We ran SevenNet-0+D3(BJ) (machine-learned potential) on La2O6PbZr (P2_1/c) and found that its volume is 16 Å³ per atom. We ran optB88-vdW on PbCd3S4 (R3m) and found that its volume is 29 Å³ per atom. When PdSeTe (P3m1) is calculated with r2SCAN+rVV10, the volume is 22 Å³ per atom. When NaNbO3 (Pm-3m) is calculated with PBE+D3(BJ)-ATM, the volume is 12 Å³ per atom. As measured, it has a volume of 12.24 Å³/atom (diffraction). We ran PBEsol on O7P2V (P2_1/c) and found that its volume is 13 Å³ per atom. As measured, O7P2V (P21) has a volume of 12.38 Å³/atom (diffraction). We ran r2SCAN+D3(BJ) on CdNaSb (Pnma) (biaxially strained by +2.4% in the (100) plane) and found that its volume is 27 Å³ per atom. When N5Sc4Y (R-3m) is calculated with PET-OMAD-S (machine-learned potential), the volume is 12 Å³ per atom. When Ga5As4Sb (Imm2) is calculated with GFN1-xTB (tight binding), the volume is 25 Å³ per atom. We ran r2SCAN on Al7Si (P4/mmm) and found that its volume is 16 Å³ per atom. When B2 TiZn (CsCl-type starting geometry) is calculated with MACE-MPA-0 (machine-learned potential), the volume is 15 Å³ per atom. When Ba2O6TiZr (P4mm) (initial space group Cm) is calculated with PBE, the volume is 14 Å³ per atom. When NbSSe (R3m) is calculated with optB88-vdW, the volume is 21 Å³ per atom. We ran LDA on Cd3Br4Cl2 (P-1) (-3.6% biaxial strain in the (100) plane) and found that its volume is 25 Å³ per atom. We ran SevenNet-0+D3(BJ) (machine-learned potential) on ordered AlAs0.5P0.5 (R3m) (biaxially strained by +1.5% in the (11-20) plane) and found that its volume is 22 Å³ per atom. We ran LDA on Cr5Te8 (C2/m) and found that its volume is 22 Å³ per atom. When LaYAl2S6 (R32) (-1.2% biaxial strain in the (0001) plane) is calculated with PBEsol, the volume is 19 Å³ per atom. When AsNbPTa (Imm2) (biaxially strained by -3.6% in the (010) plane) is calculated with PBEsol, the volume is 16 Å³ per atom. When FeGe4Mn (I422) is calculated with SevenNet-l3i5 (machine-learned potential), the volume is 15 Å³ per atom. When CdSnO3 (C2/m) is calculated with PBE, the volume is 14 Å³ per atom. When O6Pb2RuZr (I4/m) is calculated with MACE-MPA-0 (machine-learned potential), the volume is 14 Å³ per atom. When CuPt (P4/mmm) (at 6 gigapascals) is calculated with PET-OMat-S (machine-learned potential), the volume is 13 Å³ per atom. When BaO6Ru2Sr (Fm-3m) (at 4 gigapascals) is calculated with MACE-MPA-0 (machine-learned potential), the volume is 13 Å³ per atom. When ordered Cd0.5Zn0.5S (P3m1) (biaxially strained by +2% in the (10-10) plane) is calculated with vdW-DF-C09, the volume is 23 Å³ per atom. We ran rev-vdW-DF2 on Pb3Se2SnTe2 (Pm) and found that its volume is 32 Å³ per atom. When W2MoSi6 (C222) (at 8 GPa) is calculated with MACE-MPA-0 (machine-learned potential), the volume is 13 Å³ per atom. When AlGa3O6 (Cm) is calculated with PBEsol (remark: doubtful), the volume is 10 Å³ per atom. When Al2GaInO6 (R3) (at 2 gigapascals) is calculated with PBEsol, the volume is 10 Å³ per atom. We ran PET-OMat-S (machine-learned potential) on InCuO (Cmme) (at 15 GPa) and found that its volume is 13 Å³ per atom. We ran r2SCAN on Al3N8Ta3 (Pm) and found that its volume is 13 Å³ per atom. We ran PBE on TlLi2CuS2 (P-6m2) and found that its volume is 19 Å³ per atom. When AlHf3Si3V (Pm) (+1.2% axial strain in the [010] direction) is calculated with PET-OMat-S (machine-learned potential), the volume is 17 Å³ per atom. We ran rigid-ion Morse (force field) on BTO (Amm2) (remark: doubtful) and found that its volume is 13 Å³ per atom. In the lab, BaTiO3 (Amm2) shows a volume of 12.87 Å³/atom (diffraction).